- CuCo$_{2}$O$_{4}$ (space group P2/m): r²SCAN ΔH$_{f}$ -1.07 eV atom⁻¹
- U$_{3}$Rh$_{2}$CuZn$_{3}$ (space group P$\bar{6}$2m): r²SCAN ΔH$_{f}$ -0.36 eV atom⁻¹
- MoN$_{2}$Br$_{2}$ (space group C2/m): rev-vdW-DF2 ΔH$_{f}$ -0.42 eV atom⁻¹
- half-Heusler LiAlSi: r²SCAN ΔH$_{f}$ -0.10 eV atom⁻¹
- Fe$_{3}$AlO$_{6}$ (space group Pna2$_{1}$): r²SCAN ΔH$_{f}$ -2.05 eV atom⁻¹
- LiSrP (space group P$\bar{6}$m2): LAK ΔH$_{f}$ -1.02 eV atom⁻¹
- La2IrAu3Ga4 (space group P4mm): r²SCAN ΔH$_{f}$ -0.77 eV atom⁻¹
- SCl$_{3}$ (space group C2/m): r²SCAN+D4 ΔH$_{f}$ -0.24 eV atom⁻¹
- Ca$_{4}$Ag$_{4}$Al (space group I4/mmm): r²SCAN ΔH$_{f}$ -0.29 eV atom⁻¹
- TiMnCoSi (space group F$\bar{4}$3m): r²SCAN ΔH$_{f}$ -0.54 eV atom⁻¹
- Y2FePt3 (space group R-3m): r²SCAN ΔH$_{f}$ -1.00 eV atom⁻¹
- SOF2 (space group P21): r²SCAN+D4 ΔH$_{f}$ -1.63 eV atom⁻¹
- Sr$_{2}$MgGe$_{2}$O$_{7}$ (space group P$\bar{4}$2$_{1}$m): r²SCAN ΔH$_{f}$ -2.61 eV atom⁻¹
- RbAlO$_{2}$ (space group P2$_{1}$2$_{1}$2$_{1}$): GGA-PBE ΔH$_{f}$ -2.51 eV atom⁻¹
- SmTl$_{3}$ (space group Pm$\bar{3}$m): GGA-PBE ΔH$_{f}$ -0.28 eV atom⁻¹; vs measured: formation enthalpy = -37.91 kcal/mol (AuCu3 type, 298 K, DTA)
- Ba$_{2}$Fe$_{2}$O$_{5}$ (space group R$\bar{3}$m): r²SCAN+U ΔH$_{f}$ -2.28 eV atom⁻¹
- Te$_{7}$SCl$_{2}$ (space group P1): r²SCAN+D4 ΔH$_{f}$ -0.14 eV atom⁻¹
- Pt$_{4}$SbTe$_{3}$Cl (space group R$\bar{3}$m): r²SCAN ΔH$_{f}$ -0.44 eV atom⁻¹
- cubic MnZrF6 (space group Fm-3m): GGA-PBE ΔH$_{f}$ -3.24 eV atom⁻¹
- CuCo$_{3}$S$_{4}$ (space group I$\bar{4}$2m): r²SCANh ΔH$_{f}$ -0.58 eV atom⁻¹
- LiMn$_{2}$FeO$_{4}$ (space group Pmn2$_{1}$): r²SCAN ΔH$_{f}$ -1.93 eV atom⁻¹
- MnCuSb (space group P4/nmm): GGA-PBE ΔH$_{f}$ 0.03 eV atom⁻¹
- westerveldite (FeAs): GGA-PBE ΔH$_{f}$ -0.22 eV atom⁻¹; vs measured: formation enthalpy = -43.51 kJ/mol, or -0.2255 eV/atom (westerveldite, 298.15 K)
- Li$_{7}$N$_{2}$Cl (space group R3m): r²SCANh ΔH$_{f}$ -0.73 eV atom⁻¹
- Sc$_{4}$Be$_{3}$Ge$_{4}$ (space group Pmm2): r²SCAN ΔH$_{f}$ -0.64 eV atom⁻¹
- YCr3B4S12 (space group R32): GGA-PBE ΔH$_{f}$ -0.59 eV atom⁻¹
- MnOF$_{2}$ (space group Cc): r²SCAN+U ΔH$_{f}$ -2.16 eV atom⁻¹
- Tl$_{2}$O (space group P$\bar{4}$m2): rev-vdW-DF2 ΔH$_{f}$ -0.57 eV atom⁻¹; vs measured: Tl2O (R-3m): formation enthalpy = -179 kJ/mol
- CaAl2Si2-type BaMg$_{2}$As$_{2}$: r²SCAN ΔH$_{f}$ -1.15 eV atom⁻¹
- Cu$_{4}$TiSe$_{4}$ (space group R3m): GGA-PBE ΔH$_{f}$ -0.50 eV atom⁻¹
- K$_{4}$La$_{7}$Cl$_{25}$ (space group Pm): HSEsol ΔH$_{f}$ -2.55 eV atom⁻¹
- LaFe$_{2}$Si$_{2}$ (space group I4/mmm): GGA-PBE ΔH$_{f}$ -0.61 eV atom⁻¹